Computed values

| Compound | Symmetry | Case | Functional | Result | measured |
|---|---|---|---|---|---|
| orthorhombic ordered Sc0.5In0.25Ga0.25N | No. 65 | +2.4% biaxial strain parallel to (100) | TASK | computed E_g^dir 1.074 eV | - |
| cubic NaAg3ZrS4 | No. 215 | - | MVS | computed E_g^dir 2.660 eV | - |
| trigonal MgZn2SeTe2 | No. 156 | - | hybrid DFT (HSE06) | computed E_g^dir 1.535 eV | - |
| rhombohedral ZnGa4P4S | No. 160 | with the lattice vectors of CdGa4P4S | DFT (r2SCAN) | computed E_g^dir 1.780 eV | - |
| tetragonal ZnSc2GeN4 | No. 82 | with the lattice vectors of ZnSc2SnN4 | vdW-DF3-opt1 | computed E_g^dir 2.675 eV | - |
| BiInTe3 | P21/m | - | hybrid DFT (HSE06) | computed E_g^dir 1.065 eV | - |
| orthorhombic ordered Mg0.4Cd0.4Hg0.2Te | No. 44 | biaxially strained by +1.6% in the (100) plane, cell otherwise fixed | DFT (r2SCAN) | computed E_g^dir 1.304 eV | - |
| r-BS | R-3m | - | r2SCAN+rVV10 | computed E_g^dir 3.419 eV | - |
| rhombohedral SrHfO3 | No. 148 | biaxially strained by +2% in the (0001) plane, cell otherwise fixed | hybrid DFT (HSE06) | computed E_g^dir 5.957 eV | SrHfO3 (Pnma): band gap = 6.1 eV (film, spectroscopic ellipsometry) |
| B1 CdS | - | biaxially strained by +1% in the (110) plane, cell otherwise fixed | hybrid DFT (HSE06) | computed E_g^dir 2.596 eV; strain-induced change in total energy 2.297 meV per atom; average of the two in-plane principal stresses (tension taken as positive) 1.774 GPa | unstrained CdS (P63mc): band gap = 2.42 eV (bulk) |
| tetragonal Ga2S2Se | No. 109 | - | hybrid DFT (HSE06) | computed E_g^dir 3.478 eV | - |
| rhombohedral NaS | No. 160 | - | M06-2X | computed E_g^dir 4.513 eV | - |